Computed values

| Formula | Space group | System | Method | Remark | Result | experiment |
|---|---|---|---|---|---|---|
| Fe3N | P6322 | - | HSE12 | - | net magnetic moment μ 2.39 μB/atom | saturation moment per atom 1.49 μB (ε, 298 K) |
| SrMg₂PtPb | No. 107 | - | BEEF-vdW | - | mean density of states in a window of roughly ±0.2 eV centred on EF 0.604 states/eV per atom | - |
| Sc2PN | R-3m | - | N12 | - | in-plane ρλ product 20.10 10⁻¹⁶ Ω m²; out-of-plane (c-axis) ρλ product 38.06 10⁻¹⁶ Ω m² | - |
| Pd3LiAg2O6 | P2/m | - | SevenNet-0 (machine-learned potential) | - | volume per atom 13.3 Å³/atom | - |
| KCuCl₂ | No. 122 | - | HSE | - | theoretical VBM–CBM gap 3.05 eV | - |
| CdHgZn₄S₆ | No. 156 | - | r²SCAN | - | lowest zone-center optical phonon frequency (negative if imaginary) 22.58 cm⁻¹ | - |
| RuCu₂Al | No. 47 | - | r2SCAN-L | doubtful: it includes the strain energy of another functional's geometry | enthalpy of formation -0.23 eV atom⁻¹ | - |
| Sn₂HgO₂Cl₂ | No. 12 | - | GGA-PBEsol | - | enthalpy of formation -1.00 eV atom⁻¹ | - |
| MgCu2Al3 | P4/mmm | - | HSEsol | - | mean density of states in a window of roughly ±0.2 eV centred on EF 0.250 states/eV per atom | - |
| TiP-type ZrAs | No. 194 | relaxed from P63/mmc | GGA-PBEsol | - | unit-cell parameter a 3.782 angstrom; length of lattice vector c 12.83 angstrom; mass per unit volume 6.946 g/cm^3; ⟨dNN⟩ 2.678 angstrom; minimum nearest-neighbour distance for Zr 2.645 angstrom | a = 3.804, c = 12.867 Å (diffraction) |
| Sc2FeRu | P4/mmm | - | vdW-DF2 | - | net magnetic moment μ 0.27 μB/atom | - |
| scheelite-type LuVO4 | I41/a | - | HSE12s | - | theoretical VBM–CBM gap 4.46 eV | LuVO4 (I41/amd): band gap 3.79 eV (normal-incidence reflectance maximum) |
| Pt₃Si₂ | No. 164 | - | r²SCAN | - | out-of-plane (c-axis) ρλ product 11.96 10⁻¹⁶ Ω m² | - |
| ZnYGaSe₂STe | No. 1 | lattice fixed to that of ZnInGaSe₂STe | HISS | without LO-TO splitting | highest optical phonon frequency at Γ 351 cm⁻¹ | - |
| HZnOF | No. 62 | - | HSE06+BSE | - | electron–hole binding energy of the lowest direct excitonic state 0.761 eV; lowest bright exciton energy 4.065 eV; BSE refractive index at 589 nm 1.646 | - |
| MoPtAl₂ | No. 123 | ε_biax = -2% in the (001) plane | HSEsol+SOC | without LO-TO splitting | highest optical phonon frequency at Γ 370 cm⁻¹ | - |
| CaMg₂Bi₂ | No. 164 | - | GGA-PBEsol | - | volume per atom 29.5 Å³/atom | volume 29.76 Å³/atom (diffraction) |
| Hg₃STe₂ | No. 44 | - | GGA-PBEsol | - | volume per atom 31.2 Å³/atom | - |
| Si₄GeSn₃ | No. 25 | ε_biax = +0.8% in the (010) plane | r2SCAN+SOC | - | mean density of states in a window of roughly ±0.2 eV centred on EF 0.021 states/eV per atom; E_strained − E_unstrained 1.548 meV/atom; mean biaxial stress (tension positive) 1.191 GPa | - |
| LiScAlBiO₆ | No. 146 | +3% axial strain in the [11̄00] direction | AM05 | - | E_strained − E_unstrained 5.041 meV/atom; uniaxial normal stress (compression negative) 4.792 GPa | - |
| Fe₂CuAl₃ | No. 123 | -0.75% axial strain in the [110] direction | PET-OMat-S (machine-learned potential) | - | lowest zone-center optical phonon frequency (negative if imaginary) 138.6 cm⁻¹ | - |
| Cu₃Zn₂Al | No. 65 | - | HSE | without LO-TO splitting | highest optical phonon frequency at Γ 285 cm⁻¹ | - |
| CaSc₂HfO₆ | No. 148 | - | MS1 | - | volume per atom 14.2 Å³/atom | - |
| MgS | No. 136 | ε_biax = +2% in the (110) plane | r²SCAN | - | theoretical smallest direct gap 3.906 eV | - |
| Sr₃GeO₅ | No. 215 | under an applied pressure of 5 GPa | GGA-PBEsol | - | volume per atom 15.6 Å³/atom | - |
| Hg₂Mg₃ZnS₆ | No. 8 | - | HSE | - | mass per unit volume 4.349 g/cm^3; ⟨dNN⟩ 2.439 angstrom; unit-cell parameter a 19.80 angstrom; cell length b 4.049 angstrom; length of lattice vector c 7.022 angstrom; lattice parameter β (conventional cell) 96.80 deg | - |
| In₃GaSb₄ | No. 121 | - | PET-OMAD-S (machine-learned potential) | - | enthalpy of formation -0.08 eV atom⁻¹ | - |
| Li₃VO₄ | No. 215 | - | GGA-PBEsol | - | lowest zone-center optical phonon frequency (negative if imaginary) 242.9 cm⁻¹; lattice thermal conductivity (κxx + κyy + κzz)/3 at 300 K 18.05 W/m-K; orientation-averaged phonon thermal conductivity at 300 K for isotopically pure material 18.30 W/m-K | - |
| V₂Pt₃ | No. 139 | - | r²SCAN | - | volume per atom 14.3 Å³/atom | - |
| NaAcSeTe | R3m | - | HSE | - | theoretical smallest direct gap 3.242 eV | - |
| Mg2Pd2Al | Immm | +1% uniaxial strain along [001] | EAM (force field) | doubtful: it relaxed to a cell whose proportions differ from the given one's by over 8% | E_strained − E_unstrained 0.353 meV/atom; uniaxial normal stress (compression negative) 0.595 GPa | - |
| BaLa | P-3m1 | on the lattice of BaSr | GGA-PBEsol | doubtful | 300 K lattice-scattering resistivity in the basal plane 284.8 μΩ·cm; ρc (phonon-limited, 300 K) 240.0 μΩ·cm; λ 1.458; average distance an electron travels between collisions at 300 K 1.431 nm | - |